Simulation summary

GGA-PBEsol gives Cd2Ge2PBiAs2 (space group C2) a mean atomic volume of 26.2 Å³/atom.
GGA-PBEsol gives Pb6HfO8 (lead hafnium oxide) (space group Fm-3m) a mean atomic volume of 17.7 Å³/atom.
r²SCAN gives ZrMoGe (zirconium molybdenum germanide) (space group Pnma) a mean atomic volume of 17.5 Å³/atom.
GAM predicts that SrGeF6 (space group P312) has a mean atomic volume of 16.0 Å³/atom.
Stillinger-Weber (force field) gives Zn4SSe2Te (space group Amm2) a mean atomic volume of 23.6 Å³/atom.
MACE-MPA-0 (machine-learned potential) predicts that Ca2CuFeO3Se (space group P4/nmm) has a mean atomic volume of 14.7 Å³/atom.
r2SCAN+D3(BJ) gives W2VSe6 (tungsten vanadium selenide) (space group Cm) a mean atomic volume of 20.2 Å³/atom.
GGA-PBEsol gives TaVO5 (space group P4/n) a mean atomic volume of 13.2 Å³/atom. As measured, TaVO5 (Pnma) has a volume of 16.19 Å³/atom (diffraction).